Simulation summary

[r²SCAN+U] TiSn2O4 (space group P42/mbc): theoretical min. direct gap = 1.42 eV, theoretical electronic band gap Eg with SOC included = 1.36 eV [experiment: optical gap 1.5 eV (roughly, the onset of the photovoltage, at an unstated temperature, by surface photovoltage spectroscopy, on a powder)]
[r²SCAN] Zr7NbN8 (space group Fm-3m): formation enthalpy = -1.83 eV atom⁻¹
[the bands' velocities (r²SCAN, with PBEsol's spin-orbit correction)] LuPd2Ag2 (space group C2/m), spin-orbit: if heavy: ωp (r2SCAN + SOC correction, if any) = 5.23 eV
[r²SCAN] KWMo2Te3 (space group P21/m): formation enthalpy = -0.53 eV atom⁻¹
[r²SCAN+rVV10] CdBi4 (space group P21/c): crystal density = 8.91 g/cm3, atomization energy per atom = 2.21 eV atom⁻¹, total DOS at the Fermi energy = 0.13 per eV per atom
[r²SCAN+rVV10, from the optical spectrum] SrCuPH (space group P4/nmm): conduction-electron plasma energy = 3.64 eV
[r²SCAN] MnFe6Co2(51-1) (space group C2/m): γ_surf = 2.42 J m⁻²
[r²SCAN+rVV10] rubidium tetrachlorocadmate (space group I4/mmm): net spin moment = 0.00 μ_B/atom
[r²SCAN] Y2GaAl5 (space group Cmcm), spin-orbit: if heavy: ρ(300 K) for 8 nm × 8 nm wire (r2SCAN, SOC-corrected where applicable) = 31.4 μΩ-cm
[r²SCAN+rVV10] AuBiSb (space group P213): crystal density = 11.08 g/cm3, atomization energy per atom = 3.08 eV atom⁻¹, total DOS at the Fermi energy = 0.451 per eV per atom
[r²SCAN] sillimanite (Al2SiO5) (space group Pnma), temperature: 600: lattice contribution to the thermal conductivity at 600 K, maximized over direction (Boltzmann equation, r2SCAN functional) = 13.27 W/(m·K), isotope-pure κph at T = 600 K, averaged over directions (BTE, r2SCAN) = 8.65 W/(m·K), four-phonon scattering fraction for heat-carrying modes at 600 K from the Boltzmann transport equation with r2SCAN = 15.0 %, r2SCAN BTE mean free path Λ50 at 50% thermal conductivity accumulation at 600 K = 16.3 nm, BTE-calculated LTC along the a axis at 600 K using r2SCAN = 6.11 W/(m·K), r2SCAN lattice thermal conductivity κL in the b direction at 600 K from the phonon Boltzmann equation = 6.30 W/(m·K)
[r²SCAN+rVV10] MoBSe3 (space group P-3m1): cell volume per atom = 18.8 Å³/atom
[r²SCAN+rVV10] MgSb2 (space group P43212): net spin moment = 0.00 μ_B/atom
[r²SCAN+U] CuPdPt2O4 (space group P2/m): maximum on-site magnetic moment = 0.54 Bohr magnetons, saturation magnetization = 0.00 T, magnitude of the spin polarisation of the Fermi-level density of states = 0.00 %, energy of the lowest non-ferromagnetic order relative to the ferromagnetic state = -4 meV per magnetic atom
[r²SCAN, for the best-conducting or the mean polarisation] ZnSc8Ti9N18 (space group P4/mmm): lowest plasmon energy ħω_p (highest-conductivity or averaged polarization) = 1.64 eV
[r²SCAN] Cs2ZnAlAs2I (space group I-4m2), temperature: 300: lattice contribution to the thermal conductivity at 300 K, maximized over direction (Boltzmann equation, r2SCAN functional) = 1.92 W/(m·K), isotope-pure κph at T = 300 K, averaged over directions (BTE, r2SCAN) = 1.51 W/(m·K), Γ_4ph/Γ_total of heat-carrying phonons (r2SCAN, 300 K) = 19 %, r2SCAN BTE mean free path Λ50 at 50% thermal conductivity accumulation at 300 K = 7.6 nm, BTE-calculated LTC along the a axis at 300 K using r2SCAN = 1.92 W/(m·K), r2SCAN lattice thermal conductivity κL in the b direction at 300 K from the phonon Boltzmann equation = 1.92 W/(m·K)
[r²SCAN+rVV10] TlGa2I3(100) (space group P21/m): γ_surf = 0.24 J m⁻²
[r²SCAN] ScAl4 (space group Cmmm): width of the photon-energy range with indefinite permittivity = 0.00 eV, chroma C* = 2, lightness in CIE L*a*b* colour space = 86, a* (redness/greenness) = 0.00, b* = 2, lowest plasma energy ħω_p over all polarisations = 4.12 eV
[HSE06] KBeCl2F (space group Pnma): theoretical min. direct gap = 6.75 eV
[r²SCAN+U] Lu7BiMo4O24(100) (space group P1): γ_surf = 0.94 J m⁻²
[HSE06] BiScS3 (space group R3m): theoretical energy gap = 2.22 eV
[r²SCAN] LaCuO2 (space group P63/mmc): G = 27 GPa, Young's modulus E = 74 GPa
[r²SCAN] Ba2Pd2Au (space group Cmce): formation enthalpy = -0.66 eV atom⁻¹
[r²SCAN] disilver selenide (space group I4132): net spin moment = 0.00 μ_B/atom